Simulation summary

We ran DFT (PBEsol) on Be at the O position in NiBaO3 [P63mc, No. 186] (4.17% Be-doped) and found that its a-axis length is 5.594 Å, its lattice parameter c is 4.875 Å, its ⟨d⟩ from the doped site to its 2 NNs is 1.417 Å and its ΔV_atom/V_atom is 2.386 %.
We ran MACE-MPA-0 (machine-learned potential) on AuHf2Si2 [P4/mbm, No. 127] and found that its ΔH_f is -0.61 eV atom⁻¹.
We ran HSE06 hybrid DFT on HgZnSeTe [Pmn21] and found that its calculated minimum vertical band gap is 0.529 eV.
When a (100)-oriented surface of CuSc3 [Pnma, No. 62] (9.2 Å thick film) is calculated with r2SCAN meta-GGA, the mean nearest-neighbor separation is 2.599 Å, the vertical distance between the film's topmost and bottommost nuclei is 8.372 Å and the shortest nearest-neighbor distance is 2.535 Å.
We ran r2SCAN meta-GGA on a (101)-oriented surface of MnGe2 [I4/mcm, No. 140] (13.2 Å thick film) and found that its density of states N(E) averaged over approximately E_F ± 0.2 eV is 0.424 states/eV per atom, its spin polarization near E_F is -17.74 % and its largest on-site spin moment is 3.505 Bohr magnetons.
When Hg substituting for In in SrScPt2In [I-4m2] (1 in 5) is calculated with r²SCAN+SOC, the density of states N(E) averaged over approximately E_F ± 0.4 eV is 0.584 states/eV per atom.
We ran DFT (PBEsol) on a neutral Pd-on-Rh antisite defect (site 2 of 2) in Al5PdRh4 [P4/mmm, No. 123] (40-atom supercell) and found that its density of states N(E) averaged over approximately E_F ± 0.4 eV is 0.339 states/eV per atom.
We ran r2SCAN meta-GGA on In at the Zn position in ZnCu2SiSe2Te2 [C2, No. 5] (16.7% In-doped) and found that its calculated largest eigenvalue gap in the neighborhood of the Fermi level is 0.477 eV and its calculated energy separation between the highest filled and lowest empty states is 0.000 eV.
We ran DSH on Zn2Mg3SSe4 [C2, No. 5] and found that its calculated E_g is 3.89 eV.
We ran DFT (PBEsol) on a (001)-oriented surface of Ga2Ti3N [P4132, No. 213] (5.1 Å thick film) and found that its density of states N(E) averaged over approximately E_F ± 0.2 eV is 0.895 states/eV per atom.
We ran WC on a (110)-oriented surface of RuWNbTa [F-43m, No. 216] (6.7 Å thick film) and found that its calculated E_g is 0.00 eV.
We ran DFT (PBEsol) on a (11-20)-oriented surface of Ni2PtCo4 [R3m, No. 160] (5.1 Å thick film) (remark: doubtful: the cell isn't fully relaxed) and found that its E_surf is 2.49 J m⁻².
We ran r2SCAN meta-GGA on ScCo2BSi [I4mm] and found that its a-axis length is 3.620 Å, its lattice parameter c is 8.872 Å, its ρ_calc is 5.763 g/cm3, its mean nearest-neighbor separation is 2.216 Å and its shortest nearest-neighbor distance is 2.056 Å.
When YBaNO [Pca21, No. 29] is calculated with SevenNet-0+D3(BJ) (machine-learned potential), the V/N is 21.3 Å³ per atom.
We ran HSE06 hybrid DFT on a neutral S vacancy (site 5 of 5) in Mg2Pb2SnS5 [R3m] (30-atom cell) and found that its calculated largest eigenvalue gap in the neighborhood of the Fermi level is 0.798 eV and its calculated energy separation between the highest filled and lowest empty states is 0.798 eV.
When the neutral Pd vacancy (site 3 of 3) in SnPd5 [Cmmm, No. 65] (36-atom supercell) is calculated with rev-vdW-DF2, the density of states N(E) averaged over approximately E_F ± 0.4 eV is 0.746 states/eV per atom.
We ran OFR2 on Ga at the Si position (next to 3 Ge, 3 Mo, 2 Si and 1 Ta) in Mo3TaGe4Si4 [Pm, No. 6] (25% Ga-doped) and found that its density of states N(E) averaged over approximately E_F ± 0.4 eV is 0.399 states/eV per atom.
We ran r2SCAN meta-GGA on a (11-20)-oriented surface of Cd5SSeTe3 [R3m, No. 160] (6.7 Å thick film) and found that its mean nearest-neighbor separation is 2.652 Å, its vertical distance between the film's topmost and bottommost nuclei is 5.100 Å and its shortest nearest-neighbor distance is 2.475 Å.
We ran DFT (PBEsol) on the (11-20) surface of Mn3Fe2Co2 [R-3m] (3.6 Å film) (remark: doubtful) and found that its E_surf is 3.13 J m⁻².
When La2H4BrCl [P2/m, No. 10] is calculated with rev-vdW-DF2, the ΔH_f is -1.28 eV atom⁻¹.
We ran HSE06 hybrid DFT on LiNa3N12 [C2/m, No. 12] and found that its direction-averaged hole mass m_h (harmonic mean) is 2.048 m₀.
When Fe at the Al position (11-fold site) in δ-Ni2Al3 [P-3m1, No. 164] (on 1 of 18 sublattice sites) is calculated with DFT (PBEsol), the energy of substitution is 1.84 eV.
When Hg at the Cd position in ZnCd2MgO4 [C2/m, No. 12] (on 1 of 8 sublattice sites) is calculated with TM (remark: doubtful: it includes the strain energy of another functional's geometry), the energy of substitution is 1.81 eV.
When the neutral Pd vacancy (13-fold site) in Al3GaPd4 [R3, No. 146] (32-atom supercell) is calculated with r2SCAN meta-GGA, the density of states N(E) averaged over approximately E_F ± 0.4 eV is 0.278 states/eV per atom.
In experiments on Sn (Fd-3m), the volume is 34.19 Å³/atom (diffraction). We ran DFT (PBEsol) on alpha-Sn and found that its V/N is 34.9 Å³ per atom.
When Mo2STe3 [Pm, No. 6] is calculated with r²SCAN-L, the density of states N(E) averaged over approximately E_F ± 0.4 eV is 0.334 states/eV per atom.
When a (11-20)-oriented surface of Al2CuCo3 [P3m1, No. 156] (7.8 Å thick film) is calculated with r2SCAN meta-GGA (remark: doubtful), the E_surf is 1.76 J m⁻².
When a neutral Nb-on-Hf antisite defect in AlNbHf2 [P4/mmm, No. 123] (32-atom supercell) is calculated with rev-vdW-DF2, the density of states N(E) averaged over approximately E_F ± 0.4 eV is 0.916 states/eV per atom.
We ran HSE06 hybrid DFT on Ga at the Be position (next to 10 Be, 1 Ni and 3 Zn) in ZnNiBe6 [R-3m, No. 166] (on 1 of 24 sublattice sites) (remark: doubtful) and found that its energy of substitution is 0.66 eV.
When a (11-20)-oriented surface of Ni3PtSc4 [R-3m, No. 166] (8.9 Å thick film) is calculated with r2SCAN meta-GGA, the mean nearest-neighbor separation is 2.608 Å, the vertical distance between the film's topmost and bottommost nuclei is 6.846 Å and the shortest nearest-neighbor distance is 2.517 Å.
When InV3C2 [P63/mmc, No. 194] is calculated with optPBE-vdW, the density of states N(E) averaged over approximately E_F ± 0.4 eV is 0.663 states/eV per atom.
When a slab model of the (110) surface of CuScY (roughly 12 angstroms thick, using the ordered phase's crystallographic axes, outermost copper atoms replaced by zinc) is calculated with r2SCAN meta-GGA, the E_vac − E_F is 3.39 eV.